[r²SCAN] IGZO (InGaZnO4) in No. 160, (0001) plane strained biaxially by +1.5%, remaining dimensions unchanged (remark: doubtful): hole effective mass (harmonic mean over directions) = 1.207 m_0
[AM05] LaYNb2O8 in No. 82, in the LaScNb2O8 lattice: hole effective mass (harmonic mean over directions) = 1.803 m_0
[DFT-LDA] wurtzite cadmium selenide, 2 GPa: hole effective mass (harmonic mean over directions) = 0.142 m_0; vs experiment: CdSe (P63mc) at ambient pressure: hole mass = 0.6 m_e
[rev-vdW-DF2] Cs4ZrSnI12 in No. 166, (11-20) plane strained biaxially by +2.25%, remaining dimensions unchanged: hole effective mass (harmonic mean over directions) = 1.086 m_0
[r²SCAN] Ba2TiSnO6 in No. 123, [001] axis strained uniaxially by -1.2% (remark: doubtful): hole effective mass (harmonic mean over directions) = 1.157 m_0
[PW91+U] ordered Li2Zr0.5Ti0.5SiO5 in No. 99: hole effective mass (harmonic mean over directions) = 1.558 m_0
[GGA-PBE] CdSnSi2O7 in No. 5: hole effective mass (harmonic mean over directions) = 1.918 m_0
[GGA-PBEsol] K4AgAuSbAs in No. 8, (001) plane strained biaxially by +1.5%, remaining dimensions unchanged: hole effective mass (harmonic mean over directions) = 1.333 m_0, ΔE vs. the undeformed cell = 2.099 meV/atom, mean in-plane stress σ∥ (positive = tensile) = 0.721 GPa
[rev-vdW-DF2] Pb2CaI6 in No. 156: hole effective mass (harmonic mean over directions) = 1.034 m_0
[AM05] SrMgSe2 in No. 123: hole effective mass (harmonic mean over directions) = 0.306 m_0
[GGA-PBEsol] thorium germanate (ThGeO4) in No. 88, -0.75% isotropic strain within the (001) plane (remark: doubtful): hole effective mass (harmonic mean over directions) = 1.536 m_0
[GGA-PBE] ZnBi2Te4, atomically thin sheet, strained +2.4% along both in-plane axes (remark: doubtful): hole effective mass (harmonic mean over directions) = 0.413 m_0
[PW91] ordered AlTa0.5Nb0.5O4 in No. 8: hole effective mass (harmonic mean over directions) = 2.708 m_0
[DFT-LDA] Mg2AsF in R3m: hole effective mass (harmonic mean over directions) = 0.274 m_0
[GGA-PBE] GeWO5 in No. 107 (remark: doubtful): hole effective mass (harmonic mean over directions) = 1.461 m_0
[GGA-PBE] Li6InAuS4 in No. 148 (remark: doubtful): hole effective mass (harmonic mean over directions) = 0.906 m_0
[GLLB-SC] LiNbO3-type zinc metagermanate in No. 161, +2% isotropic strain within the (10-10) plane: hole effective mass (harmonic mean over directions) = 2.601 m_0
[GGA-PBEsol] InGaAlN3 in Cc (remark: doubtful): hole effective mass (harmonic mean over directions) = 0.415 m_0
[MS2] ordered W0.25Mo0.75STe in No. 6, +1.5% isotropic strain within the (001) plane: hole effective mass (harmonic mean over directions) = 1.039 m_0
[DFT-LDA] ordered Hf0.5Zr0.5GeO4 in No. 3: hole effective mass (harmonic mean over directions) = 1.616 m_0
[GGA-PBEsol] KLi6BiO6 in No. 166, [1-100] axis strained uniaxially by +1.5% (remark: doubtful): hole effective mass (harmonic mean over directions) = 1.711 m_0
[GGA-PBEsol] ordered Al0.625In0.125Ga0.25Sb0.25As0.75 in No. 6, [010] axis strained uniaxially by -1%: hole effective mass (harmonic mean over directions) = 0.282 m_0, ΔE vs. the undeformed cell = 0.775 meV/atom, σ_uniaxial (tensile > 0) = -0.950 GPa
[optB88-vdW] anhydrite (calcium sulphate): hole effective mass (harmonic mean over directions) = 3.106 m_0
[DFT-LDA] AuAlSe2 in No. 31, [100] axis strained uniaxially by +2.4%: hole effective mass (harmonic mean over directions) = 0.235 m_0
[SCAN] AlBiFe2O6 in No. 146: hole effective mass (harmonic mean over directions) = 1.376 m_0, maximum site-projected spin moment = 3.967 μB
[GGA-PBEsol] ceria (cerium(IV) oxide) in No. 225, (111) plane strained biaxially by +2%, remaining dimensions unchanged (remark: doubtful): hole effective mass (harmonic mean over directions) = 1.420 m_0
[GGA-PBEsol] cubic cesium lead tribromide: hole effective mass (harmonic mean over directions) = 0.131 m_0; vs experiment: CsPbBr3 (Pnma): hole mass = 0.24 m_e (single crystal, angle-resolved photoelectron spectroscopy)
[GLLB-SC] ordered Ba0.5Sr0.5TiO3 in No. 225 (remark: doubtful): hole effective mass (harmonic mean over directions) = 1.056 m_0
[GGA-PBEsol] LiIn3As2Se2 in No. 115: hole effective mass (harmonic mean over directions) = 0.108 m_0, arithmetic mean of the Voigt and Reuss shear moduli = 19.18 GPa, Hill Young's modulus EH = 49.93 GPa, C11 = 83.12 GPa, C12 = 20.25 GPa
[GGA-PBE] GaAl2BP4 in No. 8: hole effective mass (harmonic mean over directions) = 0.468 m_0
[GGA-PBEsol] Cd2TiSnO6 in R3, +2% biaxial strain in the (0001) plane, other dimensions held (remark: doubtful): hole effective mass (harmonic mean over directions) = 1.423 m_0, ΔE vs. the undeformed cell = 11.61 meV/atom
[GGA-PBEsol] In2Ga3AlP6 in No. 8, +0.8% isotropic strain within the (100) plane: hole effective mass (harmonic mean over directions) = 0.250 m_0, ΔE vs. the undeformed cell = 1.289 meV/atom, mean in-plane stress σ∥ (positive = tensile) = 1.248 GPa